Simulation summary

Formula & Symmetry & Case & Functional & Result & measured \\
\hline
alpha-copper gallium oxide & - & - & AFQMC on cohesion (with the RPA's size correction) & cohesive energy by AFQMC 4.61 eV per atom; share of the cohesive energy that comes from correlation 45 % & - \\
Na$_3$YI$_6$ (sodium yttrium iodide) & #148 & - & DFT (PBE) & shear modulus 5.2 GPa; Young's modulus 13 GPa & - \\
Rb2K4O3 & I4/mmm & - & DFT (r2SCAN) & net magnetic moment 0.00 μB per atom & - \\
SrMnO$_3$ (strontium manganite) & #194 & - & DFT (r2SCAN) & formation energy -2.58 eV per atom & - \\
LiPF$_6$ (lithium hexafluorophosphate) & #148 & - & DFT (PBE) & density 2.62 g/cm³; energy above competing phases -44 meV/atom; cohesive energy 4.23 eV/atom & density 2.84 g/cm³ \\
NaLiTa$_2$O$_6$ (sodium lithium tantalum oxide) & #146 & spin polarization neglected & DFT (r2SCAN) & formation energy -2.87 eV per atom & - \\
TiV$_2$BeGe (titanium vanadium beryllium germanide) & #139 & - & DFT (r2SCAN) & formation energy -0.43 eV per atom & - \\
CsEuTa$_2$O$_7$ (cesium europium tantalum oxide) & #123 & - & DFT (r2SCAN) & density 7.38 g/cm³; energy above competing phases 39 meV/atom; cohesive energy 6.54 eV/atom; states at Fermi level 0.16 per eV per atom & - \\
pyrite-type magnesium peroxide & - & - & r²SCAN+rVV10 & density 3.34 g/cm³; energy above competing phases 109 meV/atom; cohesive energy 4.44 eV/atom & density 3.3 g/cm³, cohesive energy 303.6 kcal/mol (single crystal, atomization enthalpy at 298.15 K) \\
KBiS$_2$ (potassium bismuth sulfide) & #166 & - & HSEsol & calculated band gap 2.05 eV & band gap 1.55 eV (powder, diffuse reflectance) \\
Nb-Co-Pt compound NbCo$_2$Pt & #119 & - & r²SCAN+rVV10 & volume 13.4 Å³ per atom & - \\
Sr$_2$PuRuO$_6$ (strontium plutonium ruthenium oxide) & #87 & - & DFT (r2SCAN) & net magnetic moment 0.00 μB per atom & - \\
Be$_2$C (beryllium carbide) & #225 & - & the RPA on formation and cohesion (on PBE's orbitals) & formation energy by the RPA -0.36 eV per atom; cohesive energy by the RPA 4.81 eV per atom & formation enthalpy -117.2 kJ/mol (298 K), cohesive energy 5.12 eV per atom (cubic, atomization energy from thermochemical data at 298 K) \\
LiCoPdF$_6$ (lithium cobalt palladium fluoride) & #146 & - & r²SCAN+U & net magnetic moment 0.22 μB per atom & - \\
LiFe$_3$O$_4$ (lithium iron oxide) & #1 & start: HSE06 & G0W0@HSE06 & band gap by G0W0 from HSE06 1.13 eV; least direct gap within one spin by G0W0 from HSE06 1.16 eV; splitting of the conduction edge between the spins by G0W0 from HSE06 1.68 eV; splitting of the valence edge between the spins by G0W0 from HSE06 0.18 eV & - \\
PClF$_2$ & #62 & - & r²SCAN+D4 & lattice energy 31.7 kJ/mol & - \\